Simulation summary

Cu2CdSiS2Se2 (Fmm2), under 2 GPa pressure / PBEsol+D3 / cell volume per atom: 19.6 Å³ per atom
Ge3Si5 (P-4m2), +1.2% biaxial strain in the (110) plane / HSE06 hybrid DFT / calculated smallest valence-to-conduction band gap at the same k-point: 1.192 eV
SrZrAs2O8 (C2/m) / DFT (PBEsol) / mean electronic dielectric constant ε_∞: 3.367 / polarization-averaged long-wavelength refractive index: 1.835
CaPb2SnTe4 (P2/m) / DFT (PBEsol) (remark: without LO-TO splitting) / ω_max(Γ): 170 cm-1
ordered Ga0.4Al0.6P (C2) / HSE06 hybrid DFT / calculated energy gap: 2.30 eV
InGaAlSb3 (Cm) / r2SCAN meta-GGA / average distance from the Sb site to its 4 nearest neighbors: 2.725 angstrom
La2IrTe (R-3m) / HSE03 / calculated energy gap: 0.00 eV
FrCsAgGaF6 (F-43m) / r²SCAN+D3(BJ)-ATM (remark: doubtful) / directionally averaged hole effective mass (harmonic mean): 2.444 m_e
Heusler Co2MnGa (Fm-3m), +1.6% [110] uniaxial strain / MACE-MPA-0 (machine-learned potential) (remark: without LO-TO splitting) / ω_max(Γ): 224 cm-1 [experimental value: Co2MnGa (Fm-3m): highest zone-centre phonon = 260 cm⁻¹ (film, room-temperature infrared reflectance and transmittance)]
In4NAs3 (Pmm2) / r²SCAN+D3(BJ) / cell volume per atom: 24.3 Å³ per atom
WO3 (Pbcn), +1% [100] uniaxial strain, lateral dimensions fixed / DFT (PBEsol) / lowest q = 0 optical phonon frequency ν_opt (minus sign if imaginary): 33.26 cm-1
Na3AlAsP (C2/m) / DFT (PBEsol) (remark: doubtful) / static k value: 18.5
MgZn4S3Te2 (Imm2), +2% uniaxial strain along [100] / r2SCAN meta-GGA / maximum first-shell Te–neighbour separation r_max: 2.739 angstrom / mean lateral strain ε_lat: -0.586 %
MoSSe (Pnma) / r2SCAN meta-GGA / cell volume per atom: 17.7 Å³ per atom
NaLa2RbTe4 (P2/m) / r2SCAN meta-GGA / calculated smallest valence-to-conduction band gap at the same k-point: 1.979 eV
V3Cu2 (I4/mmm) / SevenNet-0 (machine-learned potential) / lowest q = 0 optical phonon frequency ν_opt (minus sign if imaginary): 109.1 cm-1
In2TiF6 (C2/m) / DFT (PBEsol) / a-axis length: 6.669 angstrom / cell parameter along the b axis: 7.508 angstrom / ρ: 4.156 g/cm³ / mean NN distance: 2.014 angstrom / lattice angle β of the conventional cell: 112.2 degrees / minimum distance from Ti to its nearest neighbors: 1.865 angstrom
wurtzite MgTe, under 3 GPa pressure / r2SCAN meta-GGA (remark: without LO-TO splitting) / ω_max(Γ): 288 cm-1
w-BN, -1.5% [11-20] uniaxial strain / DFT (PBEsol) / energy difference ΔE with respect to the unstrained lattice: 4.073 meV atom⁻¹ / uniaxial stress σ (positive in tension): -14.53 GPa
WMo2STe3Se2 (Cm), (001) plane strained biaxially by +1.5% / HSE06 hybrid DFT / calculated smallest valence-to-conduction band gap at the same k-point: 1.535 eV
Ba4SSe3 (Cmmm) / r²SCAN+SOC / formation energy: -2.40 eV atom⁻¹
Mg3Al (Fm-3m) / MACE-MPA-0 (machine-learned potential) (remark: without LO-TO splitting) / ω_max(Γ): 234 cm-1
Mg3BN3 (P4/mmm), [110]–[001] shear strain: +2.4% / HSE06 hybrid DFT / calculated energy gap: 1.29 eV
ScAuF4 (P4/mmm) / SevenNet-0 (machine-learned potential) / lowest q = 0 optical phonon frequency ν_opt (minus sign if imaginary): 34.56 cm-1